Computed values

Q: What does rigid-ion Morse (force field) give for magnesium monoxide?
A: The volume is 9.5 Å³/atom.
When it is measured, the volume is 9.34 Å³/atom (300 K, diffraction).

Q: What does MACE-MPA-0 (machine-learned potential) give for ScInO3 (space group R-3)?
A: The energy relative to the R3c order is -8.598 meV/atom.

Task: estimate the GGA-PBE result for hexagonal Mg3Ir (space group #194).
Answer: density of states within about 0.2 eV of the Fermi level 0.314 states/eV per atom

Q: What does GFN1-xTB (tight binding) give for trigonal Sn3SiGe4 (space group #156) (under biaxial strain of -1.5% in the (11-20) plane)?
A: The volume is 27.0 Å³/atom.

Q: What does SevenNet-l3i5 (machine-learned potential) give for orthorhombic Rb2TaNbO6 (space group #25)?
A: The volume is 17.3 Å³/atom.

Task: estimate the GGA-PBEsol result for monoclinic Hf2CrN3 (space group #12) (chemically ordered, C2/m).
Answer: magnetic moment 0.19 μB/atom

Q: What does GGA-PBEsol give for tetragonal W2CoAl5 (space group #123)?
A: The density of states within about 0.2 eV of the Fermi level is 0.421 states/eV per atom, the spin polarisation near the Fermi level is -55.91 % and the largest spin moment on one atom is 1.254 μB.

Task: estimate the PBE0@PBE result for rhombohedral RbLi6BiO6 (space group #166) (same cell size and shape as KLi6BiO6).
Answer: calculated smallest direct gap 3.813 eV

Q: What does PBE+U give for elpasolite Rb2NaCrF6?
A: The volume is 15.9 Å³/atom.
Experiment gives Rb2NaCrF6 (Fm-3m) a volume of 14.91 Å³/atom (diffraction).

Task: estimate the GGA-PBEsol result for orthorhombic ditantalum pentoxide (space group #65) (under biaxial strain of +1% in the (100) plane).
Answer: lattice constant a 3.819 Å, lattice constant b 13.15 Å, lattice constant c 3.905 Å, density 7.486 g/cm³, mean distance to the nearest neighbour 1.943 Å and shortest distance from Ta to its first shell of neighbours 1.910 Å
Measurements on unstrained Ta2O5 (phase not stated) find a density of 8.2 g/cm³ (given as specific gravity).

Q: What does SCAN give for hexagonal Ni7Si4 (space group #187) (biaxially strained by +3% in the (0001) plane, cell otherwise fixed)?
A: The density of states within about 0.4 eV of the Fermi level is 0.504 states/eV per atom.

Q: What does r²SCAN give for tetragonal MoRuN (space group #119) (pressurized to 12 GPa)?
A: The change in volume is -3.919 %.